How well do first-principles methods describe RbScAs2O7 (P21/c)?

### Volume
| source | value | notes |
|---|---|---|
| r2SCAN meta-GGA | 16.05 Å³/atom | calculated |
| measured | 15.93 Å³/atom | 293 K, diffraction |